Calculated properties

According to GFN1-xTB (tight binding), SiGe (P3m1) (uniaxial [11-20] strain of +2.4%) has a volume of 23 Å³/atom.
At the DFT-PBEsol level, Sr₄MgCr₃O₁₀ (I-4m2) shows a volume of 13 Å³/atom.
At the DFT-PBE level, PbGe₄S₅ (I4/mmm) shows a volume of 22 Å³/atom.
At the DFT-r2SCAN level, Lu₄Ti₃O₁₂ (R-3) (at p = 4 GPa) shows a volume of 11 Å³/atom.
At the SevenNet-l3i5 (machine-learned potential) level, Mn₂CoPd (P4/mmm) (uniaxial [001] strain of +1%) shows a volume of 14 Å³/atom.
According to DFT-PBE, Bi₂FeAlO₆ (P4/mmm) (at p = 12 GPa) has a volume of 11 Å³/atom.
At the PBE+D3(BJ) level, In3GaTeSe3 (P3m1) (+2% uniaxial strain along [0001]) shows a volume of 30 Å³/atom.
At the DFT-PBEsol level, Ba₂ScNbSe₆ (Fm-3m) shows a volume of 27 Å³/atom.
According to MACE-MPA-0 (machine-learned potential), Nb₄NiSi (P4/mcc) has a volume of 16 Å³/atom.
According to PET-MAD-S 1.6 (machine-learned potential), CaZrPd₄Bi₂ (R-3m) (ε_biax = +0.5% in the (0001) plane) has a volume of 21 Å³/atom.
According to DFT-PBE, SnBi (I-4m2) has a volume of 32 Å³/atom.
According to DFT-r2SCAN, In₂CO₃ (P6₃/mcm) has a volume of 16 Å³/atom.
At the DFT-PBEsol level, KBrF₆ (R-3) shows a volume of 15 Å³/atom.
At the DFT-PBEsol level, In₃GaS₄ (I-42m) shows a volume of 23 Å³/atom.
At the PET-OMAD-S+D3(BJ) (machine-learned potential) level, Se₂S (C2) (remark: doubtful: it relaxed to a cell whose proportions differ from the given one's by over 8%) shows a volume of 21 Å³/atom.
At the PET-MAD-S 1.6+D3(BJ) (machine-learned potential) level, perovskite CsCdF₃ (uniaxial [110] strain of -1%) shows a volume of 18 Å³/atom.
At the SevenNet-0 (machine-learned potential) level, AuInZr₂O₆ (Pmm2) shows a volume of 14 Å³/atom.
According to SevenNet-0+D3(BJ) (machine-learned potential), brownmillerite Sr2In2O5 (Ima2) has a volume of 16 Å³/atom. Experiment gives it a volume of 15.46 Å³/atom (diffraction).
According to DFT-PBEsol, Sr₃Zr₂SnO₉ (P4/mmm) (at p = 3 GPa) has a volume of 14 Å³/atom.
At the DFT-PBE level, Pt2PdNiSi4 (Pm) (at 8 GPa) shows a volume of 14 Å³/atom.
According to PBE+U, SrMn₂Sn₂O₇ (Cmcm) has a volume of 18 Å³/atom.
At the DFT-PBEsol level, Ga₃AlAs₂Sb₂ (Pmm2) shows a volume of 26 Å³/atom.
At the DFT-r2SCAN level, Y₂ScGaN₄ (R-3m) (uniaxial [1-100] strain of -4.5%) shows a volume of 12 Å³/atom.
At the PBE+D4 level, InGa4Al3Sb8 (R3m) (at 1 GPa) shows a volume of 29 Å³/atom.
According to PET-OMat-S (machine-learned potential), Ba2AlNbO6 (P4/mmm) has a volume of 13 Å³/atom.
According to rev-vdW-DF2, Sn₇GeO₈ (Cm) has a volume of 18 Å³/atom.
At the DFT-PBE level, ZnCdCo₄O₈ (F-43m) shows a volume of 10 Å³/atom.
At the SevenNet-0 (machine-learned potential) level, HfZrNi₆B (P4mm) shows a volume of 12 Å³/atom.
According to DFT-r2SCAN, WS3 (P6/mmm) has a volume of 28 Å³/atom.
At the DFT (LDA) level, MoWGe₂ (P2₁) shows a volume of 15 Å³/atom.
At the DFT-r2SCAN level, Ti₂Ni (Fd-3m) shows a volume of 15 Å³/atom. Measurements on it find a volume of 14.94 Å³/atom (diffraction).
According to AM05, Zn₃Ge (I4/mmm) has a volume of 15 Å³/atom.